DFT results

compound	space group	system	theory	remark	result	observed
BaLaLuO2	Pmmn	2 + 2 superlattice	DFT (PBEsol)	-	mean atomic volume 29.0 A^3/atom	-
CuAgC4N6	Amm2	2 + 2 superlattice	SevenNet-0+D3(BJ) (machine-learned potential)	doubtful: it relaxed to a cell whose proportions differ from the given one's by over 8%	ΔE_f 0.30 eV atom⁻¹	-
Pb3SeSI2	Cm	1 + 1 superlattice	PET-MAD-S 1.6 (machine-learned potential)	-	isotropic shear modulus μ (Hill approximation) 8.98 GPa; modulus of elasticity (Hill average) 22.98 GPa; maximum zone-centre phonon frequency ω_max of the modelled cell 200.1 cm^-1; ν (Hill average) 0.280; polycrystalline longitudinal elastic wave velocity v_l 2.149 km s⁻¹; polycrystalline transverse sound velocity 1.188 km s⁻¹	-
ZrTiTa2V4Ge4	Pmm2	1 + 1 superlattice	RPA@r²SCAN	-	ΔE_f -0.55 eV atom⁻¹	-
cubic Mg2Si	-	-	OFR2	-	mean atomic volume 20.9 A^3/atom	volume = 21.34 Å³/atom (diffraction)
RbKAgP	Ama2	-	DFT (PBEsol)	-	ΔE_f -0.32 eV atom⁻¹	-
Hf4Zr3Ti3Rh2	R-3m	2 + 2 superlattice	DFT (r2SCAN)	-	density of states within about 0.4 eV of the Fermi energy 1.134 states/eV per atom	-
Nb2Ta2Co6AgIr	R3m	1 + 1 superlattice	hybrid DFT (HSE06)	-	calculated band gap E_g 0.00 eV	-
Zr2Ti2Mn3Rh	P4mm	2 + 2 superlattice	DFT (LDA)	doubtful: the result may owe much to the strain of another method's geometry	net magnetization 0.44 μB per atom	-
TaWCo8Cu2	P-4m2	1 + 1 superlattice	PBEsol+DMFT	-	largest long-lived d-shell local moment in the paramagnetic state 0.330 μ_B; largest instantaneous d-shell magnetic moment 1.465 μ_B; effective mass enhancement 1.545	-
antifluorite Mg2C	-	-	TM	-	ΔE_f 0.20 eV atom⁻¹	-
SrMg2As2	I4/mmm	-	hybrid DFT (HSE06)	-	m_e* 0.26 mₑ	-
CrFeNi8	P4/m	1 + 1 superlattice	SCAN	-	density of states within about 0.4 eV of the Fermi energy 1.041 states/eV per atom; spin polarization ratio near the Fermi energy -34.66 %; highest spin magnetic moment among all atomic sites 3.122 μ_B	-
In2SeS	P4/nmm	4 + 4 superlattice	DFT (PBEsol)	doubtful: the k-mesh, or the interpolation on it, may be too coarse	density of states within about 0.4 eV of the Fermi energy 0.415 states/eV per atom	-
Mg3ZnSe2Te2	Pmm2	-	PET-MAD-S 1.6 (machine-learned potential)	-	ΔE_f -1.11 eV atom⁻¹	-
In2NbVO8	C2/m	2 + 2 superlattice	hybrid DFT (HSE06)	-	calculated band gap E_g 4.58 eV	-